Nb$_5$Pd (space group Cmmm)
functional: PET-OMat-S (machine-learned potential)
remark: without LO-TO splitting
top zone-centre optical mode: 224 cm-1

KLi$_2$BP$_2$ (space group I4/mmm)
functional: PBEsol
C$_{13}$: 22.02 GPa
C$_{33}$: 65.67 GPa
C$_{44}$: 3.20 GPa
isotropic Poisson ratio (VRH): 0.361

TaAs2 (space group P6222)
functional: r2SCAN
E$_f$: -0.07 eV/atom

Zr6NiIn2 (space group P-62m)
functional: MS2
remark: doubtful: it includes the strain energy of another functional's geometry
E$_f$: -0.33 eV/atom

Cs2RbAlCl6 (space group Fm-3m)
functional: r2SCAN+D3(BJ)
volume: 31.2 A^3/atom

LaY$_3$Sb$_2$Se$_2$ (space group Pm)
functional: r2SCAN
mean nearest-neighbour (NN) distance of lanthanum for a coordination number of 6: 3.106 Å
mean nearest-neighbour (NN) distance of yttrium for a coordination number of 6: 3.021 Å

ZrNi$_2$Cu (space group I4/mmm)
functional: r2SCAN-L
E$_f$: -0.31 eV/atom

GaIn$_2$P$_3$ (space group Imm2)
functional: LDA
E$_f$: -0.28 eV/atom

Rh$_5$Sn$_3$ (space group Cmmm)
functional: PET-OMat-S (machine-learned potential)
lowest ω$_{opt}$(Γ) (< 0 if imaginary): 54.53 cm-1

chalcopyrite magnesium germanium arsenide
functional: r2SCAN-L
E$_f$: -0.33 eV/atom

wurtzite beryllium oxide (space group P6$_3$mc)
functional: PBEsol+D3(BJ)
remark: without LO-TO splitting
top zone-centre optical mode: 884 cm-1
experimental value: highest zone-centre phonon 1097 cm⁻¹ (bromellite, Raman)

In$_3$Sn (space group I4/mmm)
functional: BEEF-vdW
remark: doubtful
electronic DOS in a window of about ±0.2 eV centered on the Fermi energy: 0.473 states/eV per atom

Ag2CdSiS4 (space group Pmn21), +1.2% shear strain between [010] and [100]
functional: PBEsol
remark: without LO-TO splitting
top zone-centre optical mode: 513 cm-1

Ti$_2$Co$_3$NiAl$_6$ (space group I4mm), P = 1.5 GPa
functional: PBEsol
lowest ω$_{opt}$(Γ) (< 0 if imaginary): 154.4 cm-1

ZrTaW2Si2 (space group Fmm2)
functional: AM05
electronic DOS in a window of about ±0.2 eV centered on the Fermi energy: 0.758 states/eV per atom

lanthana (space group R$\bar{3}$c)
functional: HSE06
theoretical band gap: 5.11 eV
experimental value: La2O3 (P-3m1): band gap 6.0 eV

CdCu$_2$O$_3$ (space group Pmmn)
functional: r2SCAN
remark: doubtful: two programs disagree under PBEsol
c lattice constant: 3.585 Å

Ba3Si5 (space group P-62m), on the lattice of Sr3Si5
functional: HSE06
electronic DOS in a window of about ±0.2 eV centered on the Fermi energy: 0.287 states/eV per atom

Zr$_2$TiAu (space group P4$_2$/mmc)
functional: PET-MAD-S 1.6 (machine-learned potential)
E$_f$: -0.33 eV/atom

ZnAlAsSe (space group R3m), biaxial ε$_∥$ = -1.5%, (0001) plane
functional: mBJ
theoretical band gap: 2.69 eV

strontium metatantalate (space group C2/m)
functional: HSE06
volume: 14.7 A^3/atom
experimental value: SrTa2O6 (Pnma): volume 13.12 Å³/atom (diffraction)

CaAl$_2$TiO$_6$ (space group R3)
functional: PBEsol
ε$_s$: 16.1

Al$_5$N$_2$As$_3$ (space group R3m)
functional: r2SCAN
remark: without LO-TO splitting
top zone-centre optical mode: 699 cm-1

NbAs (space group I41md), -2.4% biaxial strain in the (100) plane
functional: PBEsol
strain energy per atom: 16.19 meV per atom
mean biaxial stress (tension positive): -6.413 GPa